* AgLaMgSi₂ in F222: HISS+SOC average volume per atom 20 Å³ per atom
* CoIr in Fddd: r²SCAN average volume per atom 13 Å³ per atom
* ZrHf₃CN₃ in Pm-3m: OFR2 average volume per atom 12 Å³ per atom
* GaCl in Cmcm: LDA (remark: doubtful: it relaxed to a cell whose proportions differ from the given one's by over 8%) average volume per atom 24 Å³ per atom
* Rb2InAlS4 in P2/m: SevenNet-l3i5 (machine-learned potential) average volume per atom 24 Å³ per atom
* beta-Lu₂Si₂O₇, at 12 GPa: r²SCAN average volume per atom 12 Å³ per atom; vs lab value: Lu2Si2O7 (C2/m) at ambient pressure: volume = 12.51 Å³/atom (293 K, diffraction)
* In₃MgBa in I-4m2: HISS average volume per atom 29 Å³ per atom
* Mg₂Pt in Fm-3m: r²SCAN average volume per atom 20 Å³ per atom
* Ag₂GeS₃ in Cc, +0.5% biaxial strain in the (010) plane: r²SCAN average volume per atom 22 Å³ per atom; vs lab value: unstrained Ag2GeS3 (Cmc21): volume = 22.06 Å³/atom (diffraction)
* BiSbIn₂O₆ in Pmn2₁: LDA average volume per atom 13 Å³ per atom
* L11 PtCu in R-3m: r²SCAN+SOC average volume per atom 14 Å³ per atom
* Zn₂BeSeTe₂ in Imm2: PET-OMAD-S+D3(BJ) (machine-learned potential) average volume per atom 23 Å³ per atom